Calculations on NbTaMgBa₃O₉ (space group P3m1) with HSE yield a calculated band gap of 4.5 eV.

With r²SCAN, we obtain for ZrSc₂C₂ (space group R3̄m) a calculated band gap of 0.0 eV.

With r2SCAN+U, we obtain for the (010) surface of Li2MnGeO4 (space group Pmn21) an ionization potential (IP) of 5.1 eV.

With HSE, we obtain for Th₂CN₄ (space group P3̄m1) a calculated band gap of 3.1 eV.

Calculations on CoNaAs (space group P4/nmm) with r2SCAN+rVV10, from the Fermi surface yield a ⟨ω_p⟩ of 2.80 eV.

With r²SCAN, we obtain for a (010) slab of Al₃Pt₄Pr₂ (space group Cmce) a specific surface energy of 1.3 J/m^2.

Calculations on CuCrTeO6 (space group P42nm) with r2SCAN+U yield a largest site-resolved magnetic moment of 2.28 μB, a μ_0M of 0.13 T, a spin polarization ratio at the Fermi energy (absolute value) of 100 % and an energy by which FM order is favored over the best competing order of -84 meV per magnetic atom.

With r²SCAN, we obtain for arsenopyrite-type rhodium diantimonide a lattice thermal conductivity along the a axis at 300 K from the Boltzmann transport equation with r2SCAN of 15.43 W m⁻¹ K⁻¹, a κ_lat,b (300 K, BTE, r2SCAN) of 17.82 W m⁻¹ K⁻¹, a phonon thermal conductivity along the c axis at 300 K from r2SCAN Boltzmann transport calculations of 17.01 W m⁻¹ K⁻¹, a phonon mean free path at 50% cumulative lattice thermal conductivity at 300 K (BTE, r2SCAN) of 88.7 nm, a Tr(κ_L)/3 of the isotopically pure material at 300 K (BTE, r2SCAN functional) of 16.19 W m⁻¹ K⁻¹ and a four-phonon scattering rate of heat-carrying phonons normalized to their total rate at 300 K (Boltzmann equation, r2SCAN functional) of 4.6 %.

With r²SCAN, we obtain for a (303̄2) slab of Nb₂ScB₆ (space group P6/mmm) a specific surface energy of 2.7 J/m^2.

With r2SCAN+rVV10, we obtain for CoTa₂Si₂ (space group C2/m) a current spin polarisation (positive for majority spin) of 0.00 %, an rms group velocity of electrons at the Fermi energy of 2.90 10⁵ m/s, a minimum plasma frequency over all directions of 1.86 eV, a resistivity–mean free path product of 37.8 10⁻¹⁶ Ω m², a ρ_0λ along the optimal transport axis of 29.1 10⁻¹⁶ Ω m² and a ρλ figure of merit along the least favorable axis of 45.9 10⁻¹⁶ Ω m².

Calculations on a (101) slab of GaPdSc (space group Pnma) with r²SCAN yield a WF of 3.7 eV.

Calculations on RbIO3 (space group R3m) with HSE06+D3 yield a magnetic moment of 0.0 Bohr magnetons per atom.

Calculations on Zr₂MgO₅ (space group Cmcm) with r²SCAN yield a cell volume per atom of 13 Å³/atom.

With HSE, we obtain for zinc silicon arsenide (space group P4̄m2) a calculated minimum direct energy gap of 1.00 eV. In the lab, ZnSiAs2 (I-42d) shows a smallest direct gap of 2.12 eV (300 K, reflectance spectra).

With r2SCAN+rVV10, we obtain for the (100) surface of In4Sb3Se (space group I4/mmm) a specific surface energy of 0.5 J/m^2.

With r2SCAN+rVV10, we obtain for the (11-20) surface of Li3AlH6 (space group R-3) (another cut) (remark: may be polar) a specific surface energy of 1.0 J/m^2.

With r²SCAN, we obtain for the (114) surface of TiW2Re (space group Immm) a WF of 4.3 eV.

Calculations on Ca3CdO4 (space group Pmmn) with r²SCAN yield a calculated band gap of 2.3 eV.

With r²SCAN, we obtain for CoHf₄N₂ (space group Cmcm) an energy width of the hyperbolic regime of 0.00 eV, a C*_ab of 2, a CIE 1976 lightness (L*) of 73, a CIELAB red–green component of -1, a b* component in CIE L*a*b* color space of 2.1 and a minimum principal-axis plasma energy ħω_p,min of 1.51 eV.

With r²SCAN, we obtain for a (210) slab of PaRb₄O₅ (space group I4) a specific surface energy of 0.3 J/m^2.

With GGA-PBEsol, we obtain for alpha-AuTi a heat of formation of -0.5 eV per atom.

With Boltzmann equation in r2SCAN, we obtain for Ho3ScO6 (space group R-3) a fraction of the phonon thermal conductivity carried by interband tunneling at 300 K (r2SCAN BTE) of 2.97 %, a max/min LTC anisotropy at 300 K (DFT-r2SCAN + BTE) of 1.14, a worst-direction phonon thermal conductivity k_ph at 300 K (Boltzmann transport, r2SCAN) of 11.36 W m⁻¹ K⁻¹, an average phonon broadening relative to mode frequency at 300 K from the BTE with the r2SCAN functional of 1.45 % and an orientationally averaged κ_lat at 300 K from r2SCAN of 12.4 W m⁻¹ K⁻¹.

Calculations on AuY₂Te (space group Cmcm) with r²SCAN yield an incompressibility of 72 GPa.

With r²SCAN, we obtain for CaFe2O4 (space group Pnma) a heat of formation of -2.1 eV per atom. Experiment gives it a formation enthalpy of -1480 kJ/mol, or -2.19 eV/atom (298 K, thermochemical tables).